Formula	Space group	Case	measured	Theory	Remark	Result
L10 CoPt	-	-	CoPt (phase not stated): density = 15.7 g/cm³ (X-ray density)	r²SCAN	-	ρ 15.79 g/cm3; signed distance to the hull of all other phases (positive above) 3 meV atom⁻¹; E$_{coh}$ 5.34 eV atom⁻¹; electronic DOS g(E$_F$) 0.70 per eV per atom
Sr$_2$CO$_4$	Pnma	(111) face	-	r2SCAN+rVV10	about 0.4 eV less on a face of like energy	depth of the valence band maximum below the vacuum level in semilocal DFT 5.35 eV; EA (semi-local DFT) -0.71 eV
perovskite CaRhO$_3$	-	-	-	r²SCAN	-	highest magnetic moment on any atom 0.48 μ_B; min(E$_{non}$-FM) − E$_{FM}$ 2 meV per magnetic atom
Ca$_{27}$SiC$_{26}$Se$_9$	P3m1	-	-	B3LYP	-	calculated fundamental gap including spin–orbit effects 2.26 eV; ρ 2.83 g/cm3; signed distance to the hull of all other phases (positive above) 91 meV atom⁻¹
Li7BiSe2	Immm	-	-	r²SCAN	-	net magnetic moment μ 0.0 μ_B/atom
MgBeAlF$_7$	P2$_1$/c	-	-	a hybrid's calculation of manganese's light (HSE06 ΔSCF on r2SCAN+U's structure, scaled to measurement)	-	Mn²⁺ emission energy 2.42 eV
Hf$_3$Tl$_2$C$_2$	P$\bar{3}$m1	-	-	r²SCAN	-	volume per atom 18 Å^3/atom
Pd2GaSn3	R-3m	(10-14) surface	-	r²SCAN	-	surface energy 0.6 J m-2
CaCrO3	Pnma	-	bulk modulus = 189 GPa (perovskite, 298 K, high-pressure x-ray diffraction)	r2SCAN+U	-	B$_0$ 194 GPa
Pd$_3$Te$_2$	R32	-	-	LDA	-	formation energy from the elements -0.4 eV atom⁻¹
LaNi$_2$In$_2$	C2/m	-	-	PBEsol	-	volume per atom 20 Å^3/atom
Zr$_4$C$_3$O$_2$	R$\bar{3}$m	-	-	r²SCAN	-	B$_0$ 221 GPa
RbAg$_2$AsS$_4$	I$\bar{4}$2m	-	-	r²SCAN	-	volume per atom 24 Å^3/atom
triclinic AgMnF6	P-1	-	-	HSE06	-	calculated smallest direct band-gap energy E$_g$,dir 2.46 eV; ρ 4.22 g/cm3; signed distance to the hull of all other phases (positive above) -54 meV atom⁻¹
KSn$_2$I$_4$Br	Cmcm	-	-	r2SCANh	-	calculated smallest direct band-gap energy E$_g$,dir 1.94 eV; ρ 3.87 g/cm3; signed distance to the hull of all other phases (positive above) 43 meV atom⁻¹
CuReO$_4$ (copper(I) perrhenate)	P$\bar{1}$	-	-	r2SCAN+U+rVV10	-	shear modulus 15 GPa; E 42 GPa
Al$_{39}$HfN$_{40}$	Cm	(010) face	-	r²SCAN	-	surface energy 2.3 J m-2
BaAg$_2$SiSe$_4$	I222	-	BaAg2SiSe4 (tetragonal, I-42m): density = 5.631 g/cm³ (calculated from X-ray cell)	r2SCAN+rVV10	-	ρ 5.61 g/cm3; signed distance to the hull of all other phases (positive above) -13 meV atom⁻¹; E$_{coh}$ 3.94 eV atom⁻¹
SrCaMgTeO6	Pc	-	-	r²SCAN	-	ρ 5.15 g/cm3; signed distance to the hull of all other phases (positive above) 14 meV atom⁻¹; E$_{coh}$ 5.03 eV atom⁻¹
Hg5Cd11P32	P1	-	-	r2SCAN+rVV10	-	ρ 4.84 g/cm3; signed distance to the hull of all other phases (positive above) 27 meV atom⁻¹; E$_{coh}$ 2.86 eV atom⁻¹
FeAl2SiN4	Pmn21	-	-	r²SCAN	-	shear modulus 110 GPa; E 282 GPa
Ti$_4$Ta$_3$GaAlC$_6$	P2/m	-	-	r²SCAN	-	formation energy from the elements -0.8 eV atom⁻¹
Ta2W6CoAl	P2/m	-	-	r²SCAN	-	formation energy from the elements 0.0 eV atom⁻¹
YCu$_8$	R$\bar{3}$m	-	-	r²SCAN	-	volume per atom 13 Å^3/atom